Calculated properties

crystal, space group, case, experimental value, theory, remark, result
SnVO4, "I41md, tetragonal", "ion: H, by: interstitial, directions: 3", -, "HSE06 (on a learned potential's structures, which DFT didn't relax again where its forces were small, with any size correction from that potential's own relaxations, and in HSE06's lattice)", -, 3D migration barrier of interstitial H (HSE06) 1.047 eV
corundum-type Ti2O3, -, -, volume 10.44 Å³/atom (diffraction), r2SCAN, -, volume 10.3 Å³/atom
Bi4Te5S, "R-3m, rhombohedral", -, -, r²SCAN+rVV10, -, mass density 7.48 g/cm^3; formation energy ΔEcp relative to the most competing phases 1 meV atom⁻¹; cohesive energy 2.88 eV/atom
Bi3W2SbO12, "P1, triclinic", -, -, r²SCAN+U, -, heat of formation -1.83 eV/atom
(001) Sb2OSe2 surface, "P4/nmm, tetragonal", -, -, r²SCAN+D4, -, E_surf 0.22 J m⁻²
(001) Pb2HfF8 surface, "C2/m, monoclinic", -, -, r²SCAN+rVV10, -, VBM depth below vacuum 7.01 eV
Zn2GeO4, R-3, -, band gap 4.68 eV, HSE06, -, calculated band gap Eg 4.05 eV
(20-1) CdV2O6 surface, "C2/m, monoclinic", -, -, r2SCAN, -, adsorption energy of the undissociated H2 molecule with the r²SCAN meta-GGA -0.12 eV
Ba3Zr2O7, "I4/mmm, tetragonal", -, -, HSE06, -, calculated lowest direct bandgap 4.87 eV; calculated Eg (with SOC) 4.71 eV; mass density 6.13 g/cm^3; formation energy ΔEcp relative to the most competing phases -1 meV atom⁻¹
BaPt2S3, "P41212, tetragonal", face: (1 1 0), -, a search for surface states (r²SCAN), a learned potential puts a cut that couldn't be used 0.10 J/m² lower, calculated energy range of the band gap covered by surface states 0.94 eV; calculated extension of filled surface states into the gap from the valence band edge 0.17 eV; calculated energy depth to which empty surface states extend into the bandgap 0.77 eV
V6Fe7, "R-3m, rhombohedral", -, -, r2SCAN, -, maximum magnetic moment on an individual atom 2.28 Bohr magnetons; saturation magnetisation μ_0M_s 0.57 T; spin polarization ratio at the Fermi energy (absolute value) 24 %; energy of the lowest non-ferromagnetic order relative to the ferromagnetic state -13 meV per magnetic atom
Ag2GeS3, Cmc21, -, band gap 1.98 eV (optical absorption edge), DD-RSH-CAM with spin-orbit coupling, -, calculated band gap Eg 2.05 eV
chalcopyrite CuAlSe2, -, -, -, "derived from HSE06, and from the study of doping limits (r²SCAN, against HSE06's band edges)", -, energy span from the hole-doping limit to the electron-doping limit 1.43 eV
Pb27Ti2MoO33, P1, -, -, r²SCAN+rVV10, -, heat of formation -1.51 eV/atom
Nb3Cr8Al, R3m, -, -, r2SCAN, -, heat of formation 0.11 eV/atom
orthorhombic LaGaO3, -, -, -, r2SCAN, -, heat of formation -2.97 eV/atom
Hf3AlN, Cmcm, -, -, r2SCAN, -, total magnetic moment per atom 0.00 μB/atom
YNbGe, "P4/nmm, tetragonal", -, -, r2SCAN, -, volume 21.2 Å³/atom
(210) TiPtSi surface, "Pnma, orthorhombic", -, -, r2SCAN, -, work function 4.63 eV
PbTeSe3, "P21/c, monoclinic", -, -, r²SCAN+rVV10, -, total magnetic moment per atom 0.00 μB/atom
CaRe2O8, P-3m1, -, CaRe2O8 (phase not stated): density 4.94 g/cm³, r²SCAN+rVV10, -, mass density 5.29 g/cm^3; formation energy ΔEcp relative to the most competing phases -132 meV atom⁻¹; cohesive energy 5.89 eV/atom
Y2OS2, P21/c, (001) surface, -, r2SCAN, -, E_surf 0.87 J m⁻²
Ca3SiO4Cl2, P21/c, (10-2) surface, -, r2SCAN, -, E_surf 0.65 J m⁻²
(101) Ba2SiS4 surface, "P21/m, monoclinic", -, -, r²SCAN+rVV10, -, E_surf 0.50 J m⁻²